Calculated properties

LaPb<sub>3</sub> (space group Pm-3m) was studied in DFT (PBEsol), where its shear modulus (VRH average) equals 24.38 GPa, its isotropic Young's modulus in the Voigt–Reuss–Hill (VRH) scheme equals 63.85 GPa, its single-crystal elastic constant C11 equals 77.21 GPa, its single-crystal elastic constant C12 equals 45.21 GPa, its single-crystal elastic constant C44 equals 32.33 GPa and its Hill-averaged Poisson ratio equals 0.309.
Within DFT (PBE), beta-GaN is found to have a shear modulus (VRH average) of 101.6 GPa, an isotropic Young's modulus in the Voigt–Reuss–Hill (VRH) scheme of 254.7 GPa, a single-crystal elastic constant C11 of 252.8 GPa, a single-crystal elastic constant C12 of 131.3 GPa and a single-crystal elastic constant C44 of 143.5 GPa. As measured, GaN (F-43m) has a C11 of 285 GPa (4.7 K, picosecond acoustics). As measured, GaN (F-43m) has a Young's modulus of 293 GPa (film, Berkovich nanoindentation), a C12 of 149 GPa (film, 515 nm, 295 K, surface Brillouin scattering) and a C44 of 157.7 GPa (film, 515 nm, 295 K, surface Brillouin scattering). As measured, GaN (wurtzite, P63mc) has a shear modulus of 121 GPa (single crystal, indentation).
Within PET-OMat-S (machine-learned potential), FeCoNi<sub>2</sub>Si<sub>8</sub> (space group P4mm) is found to have a shear modulus (VRH average) of 50.10 GPa, an isotropic Young's modulus in the Voigt–Reuss–Hill (VRH) scheme of 134.7 GPa, a single-crystal elastic constant C11 of 218.9 GPa, a single-crystal elastic constant C12 of 94.47 GPa, a single-crystal elastic constant C13 of 121.6 GPa and a single-crystal elastic constant C33 of 188.6 GPa.
zinc-blende GaSb was studied in PET-MAD-S 1.6+D3(BJ) (machine-learned potential), where its shear modulus (VRH average) equals 28.93 GPa, its isotropic Young's modulus in the Voigt–Reuss–Hill (VRH) scheme equals 73.05 GPa, its single-crystal elastic constant C11 equals 77.04 GPa, its single-crystal elastic constant C12 equals 38.43 GPa, its single-crystal elastic constant C44 equals 37.93 GPa and its Hill-averaged Poisson ratio equals 0.263. Measurements on GaSb (F-43m) find a shear modulus of 34.2 GPa (isotropic average of measured elastic constants), a Young's modulus of 76 GPa (sphalerite), a C11 of 88.4 GPa (at 298 K, from ultrasonic wave velocities), a C12 of 40.2 GPa, a C44 of 43.2 GPa (ZnS type, single crystal, adiabatic) and a Poisson's ratio of 0.3 (sphalerite).
Within DFT-LDA, InCl (space group Cmcm) is found to have a shear modulus (VRH average) of 10.44 GPa and an isotropic Young's modulus in the Voigt–Reuss–Hill (VRH) scheme of 27.83 GPa.
Within MACE-MPA-0 (machine-learned potential), Fe<sub>3</sub>PtPd<sub>4</sub>Ni<sub>4</sub> (space group Pmm2) is found to have a shear modulus (VRH average) of 83.53 GPa, an isotropic Young's modulus in the Voigt–Reuss–Hill (VRH) scheme of 218.2 GPa, a Hill-averaged Poisson ratio of 0.306, a polycrystalline longitudinal elastic wave velocity v<sub>l</sub> of 5.300 km s⁻¹, an aggregate shear-wave velocity V<sub>S</sub> of 2.801 km s⁻¹ and a Debye temperature derived from elastic moduli of 393.5 K.
TiTaGeSi<sub>3</sub> (space group C222) was studied in PET-OMat-S (machine-learned potential), where its shear modulus (VRH average) equals 107.7 GPa, its isotropic Young's modulus in the Voigt–Reuss–Hill (VRH) scheme equals 261.4 GPa, its Hill-averaged Poisson ratio equals 0.214, its polycrystalline longitudinal elastic wave velocity v<sub>l</sub> equals 6.432 km s⁻¹, its aggregate shear-wave velocity V<sub>S</sub> equals 3.879 km s⁻¹ and its Debye temperature derived from elastic moduli equals 518.7 K.
Within MACE-MPA-0 (machine-learned potential), Mn<sub>2</sub>SeTe (space group P-6m2) is found to have a shear modulus (VRH average) of 24.04 GPa, an isotropic Young's modulus in the Voigt–Reuss–Hill (VRH) scheme of 61.31 GPa, a Hill-averaged Poisson ratio of 0.275, a polycrystalline longitudinal elastic wave velocity v<sub>l</sub> of 3.584 km s⁻¹, an aggregate shear-wave velocity V<sub>S</sub> of 1.996 km s⁻¹ and a Debye temperature derived from elastic moduli of 237.0 K.
Na<sub>2</sub>PbSn (space group P6<sub>3</sub>/mmc) was studied in PET-OMat-S (machine-learned potential), where its shear modulus (VRH average) equals 3.89 GPa, its isotropic Young's modulus in the Voigt–Reuss–Hill (VRH) scheme equals 11.04 GPa, its single-crystal elastic constant C11 equals 37.00 GPa, its single-crystal elastic constant C12 equals 35.22 GPa, its single-crystal elastic constant C13 equals 9.45 GPa and its single-crystal elastic constant C33 equals 33.89 GPa.
Within PET-OMAD-S (machine-learned potential), YSc<sub>2</sub>AlN<sub>4</sub> (space group P2/m) is found to have a shear modulus (VRH average) of 128.0 GPa, an isotropic Young's modulus in the Voigt–Reuss–Hill (VRH) scheme of 314.0 GPa, a Hill-averaged Poisson ratio of 0.227, a polycrystalline longitudinal elastic wave velocity v<sub>l</sub> of 8.701 km s⁻¹, an aggregate shear-wave velocity V<sub>S</sub> of 5.174 km s⁻¹ and a Debye temperature derived from elastic moduli of 758.5 K.
L12 Pt3Sn (space group Pm-3m) was studied in PET-OMAD-S (machine-learned potential), where its shear modulus (VRH average) equals 61.08 GPa, its isotropic Young's modulus in the Voigt–Reuss–Hill (VRH) scheme equals 166.7 GPa, its single-crystal elastic constant C11 equals 269.4 GPa, its single-crystal elastic constant C12 equals 173.2 GPa, its single-crystal elastic constant C44 equals 71.64 GPa and its Hill-averaged Poisson ratio equals 0.365.
Within MACE-MPA-0 (machine-learned potential), ZrSiTe (space group P4/nmm) is found to have a shear modulus (VRH average) of 18.85 GPa, an isotropic Young's modulus in the Voigt–Reuss–Hill (VRH) scheme of 48.77 GPa, a single-crystal elastic constant C11 of 141.9 GPa, a single-crystal elastic constant C12 of 37.77 GPa, a single-crystal elastic constant C13 of 12.22 GPa and a single-crystal elastic constant C33 of 34.61 GPa.
HfVMnOs (space group F-43m) was studied in SevenNet-0 (machine-learned potential), where its shear modulus (VRH average) equals 22.26 GPa, its isotropic Young's modulus in the Voigt–Reuss–Hill (VRH) scheme equals 63.99 GPa, its single-crystal elastic constant C11 equals 207.4 GPa, its single-crystal elastic constant C12 equals 151.7 GPa, its single-crystal elastic constant C44 equals 19.14 GPa and its Hill-averaged Poisson ratio equals 0.437.
Within PBE+D3(BJ), GaTe (space group P63mc) is found to have a shear modulus (VRH average) of 17.42 GPa, an isotropic Young's modulus in the Voigt–Reuss–Hill (VRH) scheme of 42.96 GPa, a single-crystal elastic constant C11 of 72.84 GPa, a single-crystal elastic constant C12 of 19.53 GPa, a single-crystal elastic constant C13 of 10.34 GPa and a single-crystal elastic constant C33 of 34.22 GPa.
Within MACE-MPA-0 (machine-learned potential), AuNi<sub>2</sub>SbO<sub>4</sub> (space group P2/m) is found to have a shear modulus (VRH average) of 36.88 GPa and an isotropic Young's modulus in the Voigt–Reuss–Hill (VRH) scheme of 99.56 GPa.
Within SevenNet-l3i5 (machine-learned potential), Hf<sub>2</sub>Sn<sub>3</sub>O<sub>10</sub> (space group R-3m) is found to have a shear modulus (VRH average) of 56.00 GPa, an isotropic Young's modulus in the Voigt–Reuss–Hill (VRH) scheme of 150.3 GPa, a single-crystal elastic constant C11 of 310.0 GPa, a single-crystal elastic constant C12 of 125.2 GPa, a single-crystal elastic constant C13 of 170.8 GPa and a single-crystal elastic constant C33 of 148.2 GPa.
Within PET-OMat-S+D3(BJ) (machine-learned potential), InGa5P3As3 (space group P3m1) is found to have a shear modulus (VRH average) of 39.02 GPa, an isotropic Young's modulus in the Voigt–Reuss–Hill (VRH) scheme of 98.61 GPa, a single-crystal elastic constant C11 of 127.6 GPa, a single-crystal elastic constant C12 of 43.22 GPa, a single-crystal elastic constant C13 of 35.13 GPa and a single-crystal elastic constant C33 of 143.4 GPa.
Ga<sub>5</sub>AlN<sub>6</sub> (space group Cm) was studied in GFN1-xTB (tight binding), where its shear modulus (VRH average) equals 52.12 GPa, its isotropic Young's modulus in the Voigt–Reuss–Hill (VRH) scheme equals 132.7 GPa, its Hill-averaged Poisson ratio equals 0.273, its empirical Vickers hardness estimate equals 7.870 GPa, its polycrystalline longitudinal elastic wave velocity v<sub>l</sub> equals 5.809 km s⁻¹ and its aggregate shear-wave velocity V<sub>S</sub> equals 3.245 km s⁻¹.
Within DFT (PBE), InGaPAs (space group R3m) (with the lattice vectors of InGaPSb) is found to have a shear modulus (VRH average) of 30.14 GPa, an isotropic Young's modulus in the Voigt–Reuss–Hill (VRH) scheme of 69.26 GPa, a single-crystal elastic constant C11 of 75.97 GPa, a single-crystal elastic constant C12 of 13.39 GPa, a single-crystal elastic constant C13 of 8.41 GPa and a single-crystal elastic constant C33 of 83.50 GPa.
Within DFT (PBEsol), AlB2N2P (space group P3m1) is found to have a shear modulus (VRH average) of 135.3 GPa, an isotropic Young's modulus in the Voigt–Reuss–Hill (VRH) scheme of 335.0 GPa, a single-crystal elastic constant C11 of 386.4 GPa, a single-crystal elastic constant C12 of 154.3 GPa and a single-crystal elastic constant C13 of 78.07 GPa.
Within PET-OMat-S (machine-learned potential), PdNiGeSi (space group P2<sub>1</sub>/m) is found to have a shear modulus (VRH average) of 44.31 GPa and an isotropic Young's modulus in the Voigt–Reuss–Hill (VRH) scheme of 119.9 GPa.
Within MACE-MPA-0 (machine-learned potential), NbCrCSi (space group P4/mmm) is found to have a shear modulus (VRH average) of 54.01 GPa, an isotropic Young's modulus in the Voigt–Reuss–Hill (VRH) scheme of 141.6 GPa, a single-crystal elastic constant C11 of 321.0 GPa, a single-crystal elastic constant C12 of 226.4 GPa, a single-crystal elastic constant C13 of 5.26 GPa and a single-crystal elastic constant C33 of 169.5 GPa.
GeSi<sub>2</sub> (space group I-4m2) was studied in DFT (PBEsol), where its shear modulus (VRH average) equals 58.96 GPa, its isotropic Young's modulus in the Voigt–Reuss–Hill (VRH) scheme equals 143.8 GPa, its single-crystal elastic constant C11 equals 172.0 GPa, its single-crystal elastic constant C12 equals 28.90 GPa and its single-crystal elastic constant C13 equals 55.94 GPa.
Within PBE+D3(BJ), 4H-SnSe<sub>2</sub> is found to have a shear modulus (VRH average) of 20.37 GPa, an isotropic Young's modulus in the Voigt–Reuss–Hill (VRH) scheme of 50.86 GPa, a single-crystal elastic constant C11 of 102.0 GPa, a single-crystal elastic constant C12 of 29.16 GPa and a single-crystal elastic constant C13 of 16.47 GPa.
CsO3Cl (space group R3m) was studied in DFT-LDA, where its shear modulus (VRH average) equals 12.96 GPa, its isotropic Young's modulus in the Voigt–Reuss–Hill (VRH) scheme equals 33.25 GPa, its single-crystal elastic constant C11 equals 50.04 GPa, its single-crystal elastic constant C12 equals 17.99 GPa and its single-crystal elastic constant C13 equals 16.87 GPa.
Ag2TaNbO6 (space group P4/m) was studied in MACE-MPA-0 (machine-learned potential), where its shear modulus (VRH average) equals 78.79 GPa, its isotropic Young's modulus in the Voigt–Reuss–Hill (VRH) scheme equals 203.0 GPa, its single-crystal elastic constant C11 equals 237.2 GPa, its single-crystal elastic constant C12 equals 115.9 GPa, its single-crystal elastic constant C13 equals 93.96 GPa and its single-crystal elastic constant C33 equals 371.9 GPa.
graphite (C) (space group P6<sub>3</sub>/mmc) was studied in GFN1-xTB (tight binding), where its shear modulus (VRH average) equals 110.4 GPa, its isotropic Young's modulus in the Voigt–Reuss–Hill (VRH) scheme equals 275.2 GPa, its energy per atom referenced to form 1 in space group R-3m equals -1.04 meV/atom and its Hill-averaged Poisson ratio equals 0.246. As measured, it has a shear modulus of 9.7 GPa (graphite, polycrystal, 298 K, isotropic graphite, extrapolated to zero porosity), a Young's modulus of 1000 GPa (graphite, single crystal, whisker, tensile modulus along whisker axis) and a Poisson's ratio of 0.31 (graphite, polycrystal, 298 K, isotropic graphite, extrapolated to zero porosity).
Within SevenNet-l3i5 (machine-learned potential), Cu<sub>5</sub>Co<sub>3</sub> (space group P-6m2) is found to have a shear modulus (VRH average) of 37.38 GPa, an isotropic Young's modulus in the Voigt–Reuss–Hill (VRH) scheme of 104.2 GPa, a single-crystal elastic constant C11 of 227.7 GPa, a single-crystal elastic constant C12 of 169.3 GPa, a single-crystal elastic constant C13 of 87.91 GPa and a single-crystal elastic constant C33 of 333.4 GPa.
Within EAM (force field), CoCu (space group P6<sub>3</sub>/mmc) is found to have a shear modulus (VRH average) of 57.70 GPa, an isotropic Young's modulus in the Voigt–Reuss–Hill (VRH) scheme of 151.4 GPa, a single-crystal elastic constant C11 of 234.1 GPa, a single-crystal elastic constant C12 of 117.1 GPa, a single-crystal elastic constant C13 of 64.18 GPa and a single-crystal elastic constant C33 of 248.1 GPa.
Fe3Co5 (space group Pmm2) was studied in EAM (force field), where its shear modulus (VRH average) equals 64.92 GPa, its isotropic Young's modulus in the Voigt–Reuss–Hill (VRH) scheme equals 175.1 GPa, its Hill-averaged Poisson ratio equals 0.348, its polycrystalline longitudinal elastic wave velocity v<sub>l</sub> equals 5.730 km s⁻¹, its aggregate shear-wave velocity V<sub>S</sub> equals 2.763 km s⁻¹ and its Debye temperature derived from elastic moduli equals 412.3 K.
Within PET-OMat-S (machine-learned potential), zinc-blende SiC is found to have a shear modulus (VRH average) of 185.4 GPa, an isotropic Young's modulus in the Voigt–Reuss–Hill (VRH) scheme of 429.9 GPa, a single-crystal elastic constant C11 of 384.0 GPa, a single-crystal elastic constant C12 of 123.5 GPa, a single-crystal elastic constant C44 of 234.9 GPa and a Hill-averaged Poisson ratio of 0.159. Experimentally, it has a shear modulus of 192 GPa (zinc blende (3C, beta), quoted earlier experiment), a Young's modulus of 410 GPa (β, whisker), a C11 of 390 GPa (cubic), a C12 of 142 GPa (β, single crystal, 298 K), a C44 of 236 GPa and a Poisson's ratio of 0.16 (beta, ceramic, sintered, about 93% dense).
Within DFT (PBEsol), marcasite FeTe<sub>2</sub> is found to have a shear modulus (VRH average) of 81.72 GPa, an isotropic Young's modulus in the Voigt–Reuss–Hill (VRH) scheme of 196.8 GPa, a Hill-averaged Poisson ratio of 0.204, a polycrystalline longitudinal elastic wave velocity v<sub>l</sub> of 5.102 km s⁻¹, an aggregate shear-wave velocity V<sub>S</sub> of 3.110 km s⁻¹ and a Debye temperature derived from elastic moduli of 374.4 K.